First-principles data

Compound  Symmetry  System  observed  Method  Remark  Result
Au2NiZn3  No. 123  -  -  optPBE-vdW  -  E_form -0.20 eV/atom
LiNa2Sb  No. 194  -  -  vdW-DF-cx  -  cell volume per atom 26.3 Å³/atom
CdMgZnSSe2  Cc  -1.5% uniaxial strain along [010]  -  DD-r2SCANH  -  calculated direct band gap 3.301 eV
GaInLi2Se4  No. 82  -  -  SCAN+rVV10  -  calculated direct band gap 2.343 eV
BBeGa  No. 216  -  -  SevenNet-l3i5 (machine-learned potential)  -  softest optical mode frequency at q = 0 (negative if unstable) 339.9 1/cm
chalcopyrite AgAlSe2  No. 122  -  band gap = 2.55 eV  DSH  -  calculated band gap 2.88 eV
Zr2InSn  P4/mmm  -  -  PET-OMAD-S (machine-learned potential)  -  cell volume per atom 21.2 Å³/atom
WP2  C2/m  +1.5% uniaxial strain along [100]  -  vdW-DF-cx  -  DOS within ~0.2 eV of EF 0.299 states/eV per atom
MoN2F4  P-1  at 2 GPa  -  rVV10  -  max. atomic spin moment ms 1.198 μB
Cs3Ag3Sb2  R-3m  -  -  PET-OMAD-S (machine-learned potential)  -  elastic constant C44 8.56 GPa; Hill-averaged Poisson ratio 0.336; longitudinal acoustic velocity (polycrystalline average) 2.178 km s⁻¹; transverse elastic wave velocity in the polycrystal 1.084 km s⁻¹; elastic Debye temperature θD 110.1 K
Hg3S4Se2Zn3  No. 8  -  -  DFT-HSE06  -  calculated direct band gap 1.333 eV
As4CuTa2  No. 115  -  -  DFT-PBEsol  -  E_form -0.12 eV/atom
O4SiSr2  No. 139  -  -  SevenNet-l3i5 (machine-learned potential)  -  shear modulus (VRH average) 71.50 GPa; isotropic Young's modulus in the Voigt–Reuss–Hill (VRH) scheme 181.3 GPa; elastic constant C11 190.9 GPa; elastic constant C12 89.66 GPa; elastic constant C13 95.24 GPa; elastic constant C33 238.2 GPa
Bi3Ga2In4P3  No. 25  -  -  DFT-r2SCAN  -  cell volume per atom 29.5 Å³/atom
Ta2VCo2Cu  C2/m  -  -  HSEsol  -  DOS within ~0.2 eV of EF 0.633 states/eV per atom
Cd5S3SeTe  No. 160  -  -  PET-OMat-S (machine-learned potential)  -  shear modulus (VRH average) 15.47 GPa; isotropic Young's modulus in the Voigt–Reuss–Hill (VRH) scheme 41.77 GPa; elastic constant C11 67.00 GPa; elastic constant C12 37.38 GPa; elastic constant C13 32.23 GPa; elastic constant C33 78.87 GPa
AgGaGeSe4  No. 82  under uniaxial strain of -1.2% in the [100] direction  unstrained AgGaGeSe4 (tetragonal, I-42d): density = 5.389 g/cm³ (calculated from X-ray cell)  DFT-r2SCAN  -  cell parameter along the c axis 10.56 angstrom; density 5.290 g/cm^3; average nearest-neighbor distance 2.425 angstrom; shortest bond length from Ag to its first coordination sphere 2.643 angstrom; d_max from Ag to its first coordination shell 2.645 angstrom; avg. transverse strain εT 0.379 %
CoIr4  No. 166  -  -  DFT-r2SCAN  without LO-TO splitting  highest phonon wavenumber at q = 0 (without LO–TO splitting) 272 1/cm
GeMgO6Y2  No. 148  -  -  DFT-PBEsol  -  cell volume per atom 10.9 Å³/atom
AlGa3N3Sb  No. 160  -  -  r2SCAN+D3(BJ)  doubtful: it includes the strain energy of another functional's geometry  E_form -0.57 eV/atom
Mg3S2Te4Zn3  No. 1  -  -  DFT-HSE06  -  mean interatomic distance between magnesium and its 4 nearest neighbouring atoms 2.688 angstrom
CaInIrTi  No. 216  -  -  PET-OMat-S (machine-learned potential)  -  longitudinal acoustic velocity (polycrystalline average) 4.030 km s⁻¹; transverse elastic wave velocity in the polycrystal 1.680 km s⁻¹; elastic Debye temperature θD 213.7 K
wurtzite GeSi  No. 186  -  Si0.5Ge0.5 (diamond-type random alloy, Fd-3m): highest zone-centre phonon = 490 cm⁻¹ (film, 300 K, Raman scattering)  DFT (LDA)  without LO-TO splitting  highest phonon wavenumber at q = 0 (without LO–TO splitting) 410 1/cm
Lu4O9Sr3  No. 155  -  -  DFT-PBEsol  -  B0 125 GPa